DFT results

With r2SCAN+rVV10, we obtain for ordered Mg0.25Cd0.75Te (space group I-42m) a bulk modulus of 42 GPa.
With r2SCAN+rVV10, we obtain for La4Bi2TeSe (space group P2/m) a bulk modulus of 59 GPa.
With r²SCAN, we obtain for CuPdScO4 (space group Imma) a bulk modulus of 162 GPa.
With r²SCAN, we obtain for MnIrGe (space group P-62m) a bulk modulus of 178 GPa.
Calculations on RuIrZnGa (space group F-43m) with r²SCAN yield a bulk modulus of 230 GPa.
Calculations on Ti6IrBi (space group Pm-3) with r²SCAN yield a bulk modulus of 139 GPa.
Calculations on Ti4TaIn3 (space group I4/mmm) with r²SCAN yield a bulk modulus of 120 GPa.
With r²SCAN, we obtain for TaSe4 (space group P4/mcc) a bulk modulus of 55 GPa.
With r²SCAN, we obtain for YTiSi3 (space group P63/mmc) a bulk modulus of 111 GPa.
With r²SCAN, we obtain for Sr2AuIn (space group P4/mmm) a bulk modulus of 36 GPa.
With r²SCAN, we obtain for Mg3PdPt2 (space group P4/mmm) a bulk modulus of 126 GPa.
With r²SCAN, we obtain for Sc3ZrSn2N2 (space group P3m1) a bulk modulus of 123 GPa.
With r²SCAN, we obtain for Rh5AuAl4 (space group P4/mmm) a bulk modulus of 206 GPa.
Calculations on CaVNiP2 (space group I-4m2) with r²SCAN yield a bulk modulus of 72 GPa.
With r²SCAN, we obtain for K2NiF4-type Ca2SiO4 (space group I4/mmm) a bulk modulus of 172 GPa. In the lab, Ca2SiO4 (P21/c) shows a bulk modulus of 103 GPa (powder).
With r²SCAN, we obtain for YZn4 (space group I4/mmm) a bulk modulus of 86 GPa.